Simulation summary

Q: What does HLE17 give for 2H-WTe2 (under uniaxial strain of +1.5% in the [11-20] direction, other dimensions fixed)?
A: The calculated E_gap is 0.90 eV.
In experiments on WTe2 (6-layer polytype, Pmn21), the band gap is 0.03 eV (film, doped, 2 layers, 10 K, ARPES).

Task: estimate the HSE result for Sr2Zn3Al5 (P-4m2).
Answer: calculated E_gap 0.00 eV

Task: estimate the mBEEF result for MgTi2O4 (Cmcm, no. 63).
Answer: calculated E_gap 0.00 eV

Task: estimate the HSE result for Pu2SOCl2 (P-4m2) (remark: doubtful).
Answer: calculated E_gap 2.34 eV

Task: estimate the revPBE0 result for AgH4C2N3Te2 (P21/c).
Answer: calculated E_gap 4.00 eV

Q: What does WC give for CdHgO2 (I-42d)?
A: The calculated E_gap is 0.00 eV.

Q: What does DD-RSH-CAM give for BaCdAsF (P4/nmm, no. 129) (+1.5% axial strain in the [001] direction)?
A: The calculated E_gap is 1.97 eV.

Q: What does HSE give for RbPrSe2 (R-3m, no. 166) (under 0.5 GPa)?
A: The calculated E_gap is 0.00 eV.

Task: estimate the MN12-SX result for RaPtCl6 (R-3m, no. 166) ((0001) plane strained biaxially by +1.5%).
Answer: calculated E_gap 3.35 eV

Task: estimate the LDA+SOC result for ordered W0.75Mo0.25SeTe (Pm, no. 6).
Answer: calculated E_gap 0.00 eV

Q: What does PBEsol+DMFT give for WNbTe4 (Cmm2, no. 35)?
A: The calculated E_gap is 0.00 eV.

Q: What does GGA-PBEsol give for Au2Cr2O7 (C2/m, no. 12)?
A: The calculated E_gap is 0.00 eV.